compound & symmetry & lab value & functional & V/N [Å3/atom] \\
\hline
K2TlUBr6 & #12 & - & r2SCAN+U & 40.2 \\
C3H18ClLaNO13P3 & Cc & volume = 9.81 Å³/atom (150 K, diffraction) & r2SCAN+rVV10 & 9.5 \\
MgZr4 & #87 & - & DFT-r2SCAN & 22.9 \\
ZrPd5P & #123 & - & DFT-r2SCAN & 15.7 \\
SrPdGa & #187 & - & DFT-r2SCAN & 24.6 \\
C12H12BiI3N2 & #2 & - & r2SCAN+rVV10 & 14.4 \\
Ta2Cu & I4/mmm & - & DFT-r2SCAN & 15.9 \\
CrMnRh4Ga2 & #123 & - & DFT-r2SCAN & 13.6 \\
PaUO4 & #123 & - & r2SCAN+U & 13.7 \\
Bi2InO6 & #150 & - & DFT-r2SCAN & 13.7 \\
nitrochlorobenzene & #2 & volume = 11.01 Å³/atom (90 K, diffraction) & r2SCAN+rVV10 & 10.6 \\
MgSnO3 & Pnma & - & DFT-r2SCAN & 11.0 \\
CoGa2F9 & C2/m & - & r2SCAN+U & 13.5 \\
Na4PuMo4O16 & #88 & - & DFT-r2SCAN & 14.9 \\
Rb3Ce2HfSe6 & #12 & - & r2SCAN+rVV10 & 30.5 \\
SrZn2GaAl & #107 & - & DFT-r2SCAN & 20.5 \\
Mg2Pd8Si & #71 & - & DFT-r2SCAN & 15.3 \\
Ba3In4Al2 & #12 & - & DFT-r2SCAN & 34.6 \\
Na3Tl3HgBr8 & #166 & - & r2SCAN+rVV10 & 31.8 \\
Sr5Mg2Sb5F & #63 & - & r2SCAN+rVV10 & 30.1 \\
BaNi2P4 & Fddd & - & DFT-r2SCAN & 17.4 \\
Mg2Co2Sn & #127 & - & DFT-r2SCAN & 17.0 \\
AgMg5Se6 & #12 & - & DFT-r2SCAN & 20.7 \\
TlBiMg2O6 & #146 & - & DFT-r2SCAN & 12.1 \\
La8CuZn2 & C2/m & - & DFT-r2SCAN & 30.4 \\
Sr5As2OSe & #36 & - & r2SCAN+rVV10 & 28.4 \\
CaPdP & #109 & - & DFT-r2SCAN & 19.7 \\
BaSrSi2 & #38 & - & DFT-r2SCAN & 29.8 \\
Rb2BiScTe4 & #10 & - & r2SCAN+rVV10 & 36.0 \\
LaHfPt2Al & #119 & - & DFT-r2SCAN & 21.3 \\
Ba4SbS2 & #63 & - & r2SCAN+rVV10 & 38.3 \\
Sc2Ni2Zn3 & C2/m & - & DFT-r2SCAN & 15.3 \\